Calculated properties

compound; space group; case; method; volume per atom [Å³ per atom]; measured
alpha-GeTe; -; -; PET-OMat-S (machine-learned potential); 28.3; GeTe (Fm-3m): volume = 26.81 Å³/atom (diffraction)
Li2ZnTiO4; P-6m2; -; GGA-PBE; 10.8; -
WC-type ZrTe; -; -; LDA; 22.7; volume = 23.68 Å³/atom (diffraction)
cristobalite-type BAsO4; I-4; +1.5% biaxial strain in the (001) plane; optB86b-vdW; 11.6; unstrained BAsO4 (I-4): volume = 11.26 Å³/atom (diffraction)
ordered Sb2S1.5Se1.5; #26; -; MACE-MPA-0+D3(BJ) (machine-learned potential); 25.5; -
α-PbO2-type MgH2; -; -; vdW-DF-cx; 10.2; MgH2 (P42/mnm): volume = 10.27 Å³/atom (diffraction)
Ti2ThO6; #15; +0.5% uniaxial strain along [010]; GGA-PBEsol; 12.0; unstrained Ti2ThO6 (C2/c): volume = 12.11 Å³/atom (diffraction)
ordered Hf0.5Zr0.5N; #187; -; GGA-PBE; 12.0; -
Ni3PdGeSi; #51; at 3 GPa; PET-OMat-S (machine-learned potential); 12.3; -
ordered Rb0.5Li0.5TaO3; #123; -; GGA-PBE; 12.9; -
SrTiO3; Imma; -; MACE-MPA-0 (machine-learned potential); 12.2; SrTiO3 (Pm-3m): volume = 11.91 Å³/atom (diffraction)
MgZnHf2O6; R3; +1% biaxial strain in the (11-20) plane; GGA-PBEsol; 11.5; -
Cs2Te3; #36; -; PET-OMat-S (machine-learned potential); 48.3; -
W3TaS7Se; #156; +3% biaxial strain in the (0001) plane; rev-vdW-DF2; 19.7; -
ordered In0.5Ga0.5Se; #164; -; PBE+D3(BJ); 26.9; -
Hf2InLiO6; #146; -; MACE-MPA-0 (machine-learned potential); 12.6; -
ordered GaTe0.25Se0.75; #156; -0.5% biaxial strain in the (0001) plane; PBE+D3; 26.5; -
Ni2CoFe; #25; +1% uniaxial strain along [001]; optB86b-vdW; 10.8; -
HfTi3Si4; Pm; +1% uniaxial strain along [010]; PET-OMat-S (machine-learned potential); 15.6; -
In2B2P3As; #25; -0.75% biaxial strain in the (100) plane; GGA-PBEsol; 17.9; -
Ti2SrPbO6; #99; +3% uniaxial strain along [110]; PET-OMAD-S+D3(BJ) (machine-learned potential); 11.8; -
Zn4SbB3O10; #8; -; PET-MAD-S 1.6 (machine-learned potential); 11.0; -
ordered CdS0.8Se0.2; #71; -; GGA-PBE; 21.4; -
alpha-PbCsI3; -; -; GGA-PBEsol; 49.0; PbCsI3 (Pnma): volume = 44.51 Å³/atom (295 K, diffraction)